First-principles data

## η-AuSn4 (space group Ccce), -0.8% uniaxial strain along [001]
HSE06 results
calculated band-gap energy: 0.00 eV

## antiperovskite tetracobalt nitride, +2.4% biaxial strain in the (001) plane
HSEsol results
calculated band-gap energy: 0.00 eV

## SrCa2NP (space group P4/mmm)
DD-r²SCANH results
calculated band-gap energy: 1.46 eV

## wurtzite aluminum arsenide (space group P63mc), +2.4% uniaxial strain along [0001]
r²SCAN results
calculated band-gap energy: 1.94 eV
experiment: unstrained AlAs (F-43m): band gap = 2.16 eV (approximate)

## Li2ZnScInSe4S (space group Cm)
HSE06 results
calculated band-gap energy: 2.91 eV

## InGaZnO4 (IGZO) (space group R3m)
r²SCAN+D3(BJ) results
calculated band-gap energy: 1.77 eV
experiment: InGaZnO4 (phase not stated): band gap = 3.4 eV

## Nb4GeC2Sb (space group P-6m2)
HSE03 results
calculated band-gap energy: 0.00 eV

## CsKRb2Mg4Sb4 (space group I4mm)
DD-r²SCANH results
calculated band-gap energy: 2.12 eV

## Hf2S (dihafnium sulfide) (space group P63/mmc), +1.5% biaxial strain in the (0001) plane, other dimensions held
MS-B86bl results
calculated band-gap energy: 0.00 eV

## Sc2VZn (space group P4/mmm), on the lattice of Sc2NbZn
r²SCAN results
calculated band-gap energy: 0.00 eV

## InAl3AsSb3 (space group R3m), on the lattice of InAl3PSb3
PBEsol results
calculated band-gap energy: 0.45 eV

## double perovskite tricalcium tungstate, +1.5% shear strain between [100] and [010]
DD-r²SCANH results
calculated band-gap energy: 5.71 eV
experiment: unstrained Ca3WO6 (P21/c): band gap = 3.6 eV (powder, diffuse reflectance)

## Cu2InGaO4 (space group C2/m)
LDA results
calculated band-gap energy: 0.50 eV

## LiTiPtAl (space group F-43m)
LDA results
calculated band-gap energy: 0.97 eV

## RbYSe2 (space group R-3m), on the lattice of RbScSe2
HSE06 results
calculated band-gap energy: 2.44 eV

## LiBeAs (space group P4/nmm), -1.5% biaxial strain in the (100) plane
PBEsol results
calculated band-gap energy: 0.80 eV

## AlB2PAs2 (space group Imm2), -1% uniaxial strain along [010]
r²SCAN results
calculated band-gap energy: 0.95 eV

## TlBiF4 (space group P4/mmm)
M11-L results
calculated band-gap energy: 2.82 eV

## Hf3Sn (space group P63/mmc)
optB88-vdW results
calculated band-gap energy: 0.00 eV

## WAlSe4 (space group Cmmm)
r²SCAN results
calculated band-gap energy: 0.00 eV

## SrGeBr6 (space group Fm-3m)
BEEF-vdW results
calculated band-gap energy: 0.16 eV

## CaMg6Y (space group P-6m2)
r²SCAN-L results
calculated band-gap energy: 0.00 eV

## MoNbCu3Al3 (space group P4mm)
r²SCAN results
calculated band-gap energy: 0.00 eV

## Sc3CuZn3Si2 (space group P-62m)
HSE06 results
calculated band-gap energy: 0.00 eV